potassium platinum sulfide (K2PtS2) in Cmc21, at 2 GPa by GW (G0W0 from PBE) → theoretical band gap 2.63 eV
alpha-vanadium pentoxide in Pmmn, biaxially strained by +3% in the (100) plane by LDA → theoretical band gap 1.93 eV [experiment: unstrained V2O5 (orthorhombic layered (Pmmn)): optical gap = 2.3 eV (single crystal, 300 K, transmission EELS)]
In6P3SbAs2 in C2/m by HISS+SOC → theoretical band gap 0.00 eV
Ga8NP7 in P-4m2, in the unit cell of Al8NP7 by evGW0@r2SCAN → theoretical band gap 1.38 eV
Sr-Mn-Sn compound SrMnSn in P4/nmm, in the unit cell of BaMnSn by HSE → theoretical band gap 0.26 eV
nickel germanide in P213, in the unit cell of NiSi by HSE12s → theoretical band gap 0.00 eV
CsRbGeCl4 in I4mm, uniaxial strain ∥ [110]: +2% by HSE → theoretical band gap 2.31 eV
MgCd3SSe3 in R3m, biaxially strained by +2% in the (0001) plane by DD-RSH-CAM → theoretical band gap 2.32 eV